Calculated properties

1. MoSeTe (R3m), 2D form, 1 ML: SevenNet-0+D3(BJ) (machine-learned potential) formation energy per atom -0.40 eV/atom
2. PbSnI6 (R3): PBE+D3(BJ) lowest ω_opt(Γ) (< 0 if imaginary) 28.95 cm^-1
3. Mg2Zn3CdO6 (Cm): SevenNet-l3i5 (machine-learned potential) volume per atom 13.1 A^3/atom
4. La2AuAgSb4 (P-4m2), In substituting for Ag, on 1 of 4 sublattice sites: GGA-PBEsol a 4.413 Å, length of lattice vector c 10.49 Å, mean distance between the dopant and its 12 nearest neighbours 3.191 Å, relative change in mean atomic volume 0.515 %
5. Hf2TiC3 (P-3m1), Nb substituting for Ti, on 1 of 4 sublattice sites: GGA-PBE density of states N(E) averaged over approximately E_F ± 0.4 eV 0.177 states/eV per atom
6. CuAu-I ordered InGaAs2, Ge substituting for As, 25% Ge doping: GGA-PBE mean distance between the dopant and its 4 nearest neighbours 2.587 Å, relative change in mean atomic volume 0.183 %
7. CuPt-ordered In2PAs (R3m), neutral In-on-P antisite, 28-atom cell: r2SCAN+rVV10 (remark: doubtful: the moment doesn't fit the electron count, so bands are partly filled on this k-mesh) M_tot per cell 1.249 μ_B, largest local magnetic moment (spin contribution) 0.185 μ_B
8. (100) SrPd2As2 surface (I4/mmm), t_film = 8.7 Å: GGA-PBEsol density of states N(E) averaged over approximately E_F ± 0.2 eV 0.397 states/eV per atom
9. In2SeS (R3m), sheet, 2 layers: PBE+D3(BJ) (remark: doubtful) orientationally averaged effective hole mass (harmonic average) 3.116 m_0
10. (11-20) digallium trisulfide surface (R-3c), t_film = 6.2 Å: PW91 ionization energy 6.22 eV
11. (100) Co2ZrSi2 surface (I4/mmm), t_film = 5.6 Å: GGA-PBEsol average nearest-neighbor distance ⟨d_NN⟩ 2.316 Å, film thickness (nucleus to nucleus) 3.973 Å, shortest interatomic distance d_min 2.163 Å
12. Ga5As4Sb (Cm), neutral As-site vacancy (site 2 of 4), 30 atoms/cell: r²SCAN mean radial shift ⟨Δr⟩ of the defect's first neighbours (negative if inward) -0.218 Å, maximum host-atom displacement 0.666 Å
13. CoAg (P-6m2): PET-OMat-S (machine-learned potential) volume per atom 14.6 A^3/atom
14. (110) disodium acetylide surface (I41/acd), t_film = 9.5 Å: CHGNet 0.3.0 (machine-learned potential) surface energy per unit area 0.33 J/m2
15. La4Y2O9 (P-1): GGA-PBEsol a 3.854 Å, b 7.040 Å, length of lattice vector c 8.927 Å
16. (111) Cu3Au-type PtNi3 surface, t_film = 6.2 Å: GGA-PBEsol electron work function 5.30 eV
17. Mg10ZnCdO12 (P-1): SevenNet-0+D3(BJ) (machine-learned potential) volume per atom 9.7 A^3/atom
18. Nb4C3 (Fmmm): SCAN density of states N(E) averaged over approximately E_F ± 0.4 eV 0.396 states/eV per atom
19. Sc2GaAl3N6 (C2/m), (100) surface, 13.6 Å film: GGA-PBE calculated direct band gap 0.832 eV
20. Fe3Co2, (0001) film, about 8 Å thick ({111} on the underlying cubic axes), with Ni for the outermost Co: GGA-PBE electron work function 4.37 eV
21. GaAl (Pm), neutral Al vacancy (next to 8 Al and 4 Ga), 32-atom cell: GGA-PBEsol mean radial shift ⟨Δr⟩ of the defect's first neighbours (negative if inward) -0.063 Å, maximum host-atom displacement 0.144 Å
22. ZrTi3O8 (Pm), Nb substituting for Ti (site 3 of 3), on 1 of 6 sublattice sites: LAK (remark: doubtful: the moment doesn't fit the electron count, so bands are partly filled on this k-mesh) M_tot per cell 0.778 μ_B, largest local magnetic moment (spin contribution) 0.231 μ_B
23. (11-20) rhombohedral sodium metaniobate surface (R3c), t_film = 8.1 Å: LDA surface energy per unit area 1.28 J/m2
24. Li2PdH4 (I4/mmm): PET-OMat-S (machine-learned potential) lowest ω_opt(Γ) (< 0 if imaginary) 222.1 cm^-1
25. boron monophosphide, 2D form: GGA-PBEsol highest zone-center phonon frequency of the computed cell 966.8 cm^-1
26. BiSbRuFeO6 (R3): MACE-MPA-0 (machine-learned potential) K_0 86 GPa
27. (010) Cd2HgSTe2 surface (Imm2), t_film = 4.5 Å: HSE06@PBE ionization energy 5.76 eV
28. indium(II) sulfide (R3m): LDA volume per atom 25.0 A^3/atom; vs experiment: InS (Pnnm): volume 23.29 Å³/atom (diffraction)
29. MgSn3O4 (Pmm2): SevenNet-l3i5+D3(BJ) (machine-learned potential) formation energy per atom -1.58 eV/atom
30. (010) CoNiSi2 surface (Pmc21), t_film = 23.0 Å: SevenNet-l3i5 (machine-learned potential) surface energy per unit area 2.66 J/m2
31. orthorhombic lithium gallium disulfide: GGA-PBEsol volume per atom 20.2 A^3/atom; vs experiment: volume 20.01 Å³/atom (diffraction)
32. (10-10) NiAs-type vanadium monophosphide surface (P63/mmc), t_film = 13.6 Å: GGA-PBE surface energy per unit area 1.61 J/m2